## BeAl2SiN4 in I-42m, start: r²SCAN
GW (G0W0@r2SCAN) results
calculated energy band gap: 5.5 eV

## BiCdS2Cl in Pnma
HSE06 results
calculated energy band gap: 2.8 eV

## Hf3Ge in P42/n
HSE06 results
calculated energy band gap: 0.0 eV
measured: band gap = 0 eV (metallic, no gap)

## BeGeN2 in I-42d
r2SCAN results
calculated energy band gap: 3.8 eV
measured: BeGeN2 (Pmc21): band gap = 4.9 eV (powder, diffuse reflectance)

## MgAlBO4 in Pnma
HSE06 results
calculated energy band gap: 8.3 eV

## AsO2 in Pnma
DD-r2SCANH with spin-orbit coupling results
calculated energy band gap: 7.0 eV

## Rh2Sn in Pnma
HSE06 results
calculated energy band gap: 0.0 eV

## K2MgWO2(AsO4)2 in P1
HSE06 results
calculated energy band gap: 4.8 eV

## Gd7Sc8RhO16 in C2/m
HSE06 results
calculated energy band gap: 0.0 eV

## Mg2HgZnSe4 in I-42m
HSE06 results
calculated energy band gap: 2.1 eV

## Ca2Cu3Ge5 in Ibam
r2SCAN results
calculated energy band gap: 0.0 eV

## MgTi2O2(PO4)2 in P21/c
HSE06 results
calculated energy band gap: 5.2 eV
measured: band gap = 3.37 eV (powder, diffuse reflectance)

## DyBi2O4Br in P4/mmm
HSE06 results
remark: 4f levels left out
calculated energy band gap: 2.3 eV

## Nb2PtSe7 in C2/m
r2SCAN+D4 results
calculated energy band gap: 0.0 eV

## RbErS2 in R-3m
DD-r2SCANH results
remark: 4f levels left out
calculated energy band gap: 4.0 eV

## Sc5TiN6 in C2/m
r2SCANh results
calculated energy band gap: 0.0 eV

## Y3Ir2Si3 in Cmcm
r2SCAN results
calculated energy band gap: 0.0 eV

## BN in P63/mmc
HSE06+D3 results
calculated energy band gap: 4.9 eV
measured: band gap = 6.0 eV (hexagonal (α-BN), approximate)

## CdAlSbS in Pca21
G0W0 with spin-orbit coupling results
calculated energy band gap: 2.0 eV

## Cu2InBS4 in I-4
DD-r2SCANH with spin-orbit coupling results
calculated energy band gap: 2.5 eV

## Ag2MgSiSeS3 in Cm
r2SCAN results
calculated energy band gap: 1.7 eV

## Zn2P2S6 in R-3
HSE06 results
calculated energy band gap: 3.2 eV
measured: Zn2P2S6 (C2/m): band gap = 3.5 eV

## Rh2Al in Pnma
HSE06 results
calculated energy band gap: 0.0 eV

## Zr15N16 in P-1
HSE06 results
calculated energy band gap: 0.0 eV

## Zr3Ru in I-42m
r2SCAN results
calculated energy band gap: 0.0 eV

## BaSrZnP2 in Cmc21
HSE06 results
calculated energy band gap: 0.6 eV

## Ba3SrNb2O9 in P-3m1
evGW0 results
calculated energy band gap: 5.2 eV

## Mg2ZnO3 in P-3m1
HSEsol results
calculated energy band gap: 5.1 eV

## Heusler ScAu2Al
r2SCAN+rVV10 results
calculated energy band gap: 0.0 eV
measured: band gap = 0 eV (a metal, no gap)

## tetragonal YNbO4, spin-paired calculation
HSE06 results
calculated energy band gap: 5.6 eV
measured: YNbO4 (C2/c): band gap = 4.1 eV (powder, absorption edge and luminescence excitation)

## Ta7S12 in C2/m
r2SCAN+rVV10 results
calculated energy band gap: 0.0 eV

## PbZrO4 in I41/a
HSE06 with spin-orbit coupling results
calculated energy band gap: 3.0 eV